DFT results

Crystal  Symmetry  Case  Theory  Remark  Result  expt.
HfZrCuAgSn4  Pmm2  1 + 1 superlattice  PET-OMat-S (machine-learned potential)  -  shear modulus (Hill average) 40.69 GPa; Young's modulus (Hill average) 105.7 GPa; highest zone-centre vibration of the computed cell 181.8 cm⁻¹; Poisson's ratio (Hill average) 0.299; longitudinal speed of sound in a polycrystal 3.962 km/s; transverse speed of sound in a polycrystal 2.121 km/s  -
In3Ir4Pb3  No. 13  2 + 2 superlattice  PET-OMAD-S (machine-learned potential)  -  shear modulus (Hill average) 34.83 GPa; Young's modulus (Hill average) 95.51 GPa; Poisson's ratio (Hill average) 0.371; longitudinal speed of sound in a polycrystal 3.475 km/s; transverse speed of sound in a polycrystal 1.573 km/s; elastic Debye temperature 193.0 K  -
Ca6GeO2Sn  No. 51  2 + 2 superlattice  HSE12s  doubtful  calculated band gap 0.43 eV  -
HfS2Se2V  No. 164  2 + 2 superlattice  HSE06+D3(BJ)  -  magnetic moment 0.17 μB/atom  -
AlC2MgY6  No. 123  2 + 2 superlattice  MACE-MPA-0 (machine-learned potential)  -  formation energy -0.35 eV/atom  -
CaIn2Mg4O2Sr  No. 123  1 + 1 superlattice  AM05  doubtful: it includes the strain energy of another functional's geometry  formation energy -1.09 eV/atom  -
BrClILa  No. 6  1 + 1 superlattice  SCAN+rVV10  doubtful: it includes the strain energy of another functional's geometry  formation energy -2.45 eV/atom  -
CoSTe  No. 31  -  MACE-MPA-0 (machine-learned potential)  -  volume 17.5 Å³/atom  -
ordered Mg0.5Zn0.5O  No. 123  1 + 1 superlattice  rigid-ion Morse (force field)  -  bulk modulus 178 GPa  -
Ni2SnTe2  -  ultrathin sheet, two layers, turned 180°, Te over Sn  LDA  -  calculated band gap 0.00 eV  -
Hf2O  No. 164  -  GGA-PBEsol  -  formation energy -1.82 eV/atom  -
ordered Si0.5Ge0.5S2  No. 82  1 + 1 superlattice  RPA@r2SCAN  -  formation energy -0.69 eV/atom  -
Hf2Zr2MnFe3  P4mm  2 + 2 superlattice  GGA-PBEsol  -  formation energy -0.25 eV/atom  -
inverse Heusler CoFe2Ge  -  -  GGA-PBEsol  -  magnetic moment 1.25 μB/atom  saturation moment per atom 1.35 μB (polycrystal, 5 K, SQUID magnetometry at 5 T)
CPY10  No. 166  2 + 2 superlattice  r²SCAN  -  formation energy -0.36 eV/atom  -
ordered Mo0.5W0.5Cr5  No. 47  1 + 1 superlattice  r²SCAN  -  density 9.162 g/cm³; mean distance to the nearest neighbour 2.444 Å; lattice constant a 2.894 Å; lattice constant b 4.097 Å; lattice constant c 12.22 Å; mean distance from Mo to its 8 nearest neighbours 2.531 Å  -
AgCuFe2Pd4  No. 123  1 + 1 superlattice  MACE-MPA-0 (machine-learned potential)  -  shear modulus (Hill average) 51.72 GPa; Young's modulus (Hill average) 138.5 GPa; elastic constant C11 221.7 GPa; elastic constant C12 73.87 GPa; elastic constant C13 129.2 GPa; elastic constant C33 181.7 GPa  -
CoCuTiW  No. 6  -  GGA-PBEsol  -  lattice constant a 5.679 Å; lattice constant b 3.159 Å; lattice constant c 5.890 Å; density 11.13 g/cm³; mean distance to the nearest neighbour 2.517 Å; β of the conventional cell 90.42 °  -
ordered Sn0.5Ge0.5O2  No. 65  1 + 1 superlattice  HSE06  -  shear modulus (Hill average) 120.4 GPa; Young's modulus (Hill average) 308.2 GPa; Poisson's ratio (Hill average) 0.280; longitudinal speed of sound in a polycrystal 7.694 km/s; transverse speed of sound in a polycrystal 4.256 km/s; elastic Debye temperature 642.0 K  -
CsPRbSbZn2  No. 156  1 + 1 superlattice  PET-OMat-S (machine-learned potential)  -  elastic Debye temperature 215.2 K  -
CHfSiTi  No. 6  -  mBEEF  doubtful: it includes the strain energy of another functional's geometry  formation energy -0.73 eV/atom  -
NbSSe  No. 156  1 + 1 superlattice  HSE06+D3(BJ)  -  calculated band gap 0.00 eV  -
Ni2Si2Y  No. 129  -  GGA-PBEsol  -  formation energy -0.92 eV/atom  -
Al2Br2SSe  No. 6  -  HSE06+D3  -  calculated band gap 3.62 eV  -